According to r2SCAN, monoclinic NH4NaLi2S2O8 in C2 has a V/N of 10.5 Å³/atom. Experiment gives it a volume of 10.44 Å³/atom (173 K, diffraction).